crystal & space group & method & V/N [Å³ per atom] & measured \\
\hline
Y2NbO4N & Pnma & r2SCAN+rVV10 & 13.8 & - \\
Mg2ZnGa2 intermetallic & P4/mbm & r2SCAN & 18.4 & - \\
Na3Ba2N & P-3m1 & r2SCAN & 37.2 & - \\
rubidium gold bromide RbAuBr3 & C2/m & r2SCAN+rVV10 & 32.5 & volume 33.93 Å³/atom (diffraction) \\
La2SI & R-3m & r2SCAN+rVV10 & 29.6 & - \\
sodium strontium nickel nitride NaSr2Ni3N3 & Pmmm & r2SCAN+rVV10 & 16.1 & - \\
lithium molybdenum oxide LiMoO3 & Pnma & PBEsol & 10.2 & - \\
ordered Cs0.5K0.5AuS & Amm2 & r2SCAN+rVV10 & 29.7 & - \\
HfMo8Ga intermetallic & R-3m & r2SCAN & 15.9 & - \\
sodium bismuth indium oxide NaBi2InO6 & P21 & r2SCAN & 13.6 & - \\
tungsten ruthenium boride WRu2B5 & P-3m1 & r2SCAN & 9.4 & - \\
strontium mercury sulfide SrHgS2 & R-3m & r2SCAN & 34.0 & - \\